Calculated properties

| compound | space group | lab value | theory | speed of sound for longitudinal waves [km/s] | transverse speed of sound [km/s] | Θ_D [K] |
|---|---|---|---|---|---|---|
| Pd | Fm-3m | longitudinal speed of sound 4540 m/s, or 4.54 km/s (fcc, 293 K), transverse speed of sound 1900 m/s (fcc), Debye temperature 283 K (fcc, 0 K, calorimetric) | r2SCAN meta-GGA | 4.71 | 2.21 | 299 |
| alpha-CsCl | Pm-3m | longitudinal speed of sound 2.809 km/s (CsCl type, 298 K, Hill average from single-crystal constants, ultrasonic pulse), transverse speed of sound 1.594 km/s (CsCl type, 286 K, Hill average from single-crystal constants, ultrasonic pulse), Debye temperature 174 K (CsCl structure, calorimetric, near 0 K, low-temperature specific heat) | BEEF-vdW | 2.46 | 1.37 | 128 |
| LaTi2Al20 | Fd-3m | - | r2SCAN+D3 | 7.60 | 4.65 | 596 |
| B3 AlSb | - | longitudinal speed of sound 4.91 km/s, transverse speed of sound 2.84 km/s, Debye temperature 292 K | RPBE | 4.60 | 2.69 | 281 |
| rhombohedral S | R-3 | S (Fddd): Debye temperature 174 K (calorimetric, from T-cubed law below 20 K) | r2SCAN meta-GGA | 2.59 | 1.54 | 165 |
| KI | Fm-3m | longitudinal speed of sound 2.496 km/s (NaCl structure, polycrystal, derived from elastic constants and density, VRH average), transverse speed of sound 1.375 km/s (rock salt, single crystal, 300 K, Hill average of single-crystal constants, ultrasonic pulse), Debye temperature 132 K (limit as T approaches 0 K) | r2SCAN meta-GGA | 2.62 | 1.47 | 132 |
| antifluorite Mg2Ge | - | Debye temperature 492 K (from elastic constants measured by sound velocities at 80-300 K) | DFT-LDA | 6.08 | 3.83 | 457 |
| rhombohedral Bi2Te3 | R-3m | longitudinal speed of sound 2600 m/s (bulk reference value), transverse speed of sound 1.55 km/s (polycrystal, 300 K, resonant ultrasound), Debye temperature 155 K (rhombohedral) | revPBE+D3 | 3.07 | 1.79 | 173 |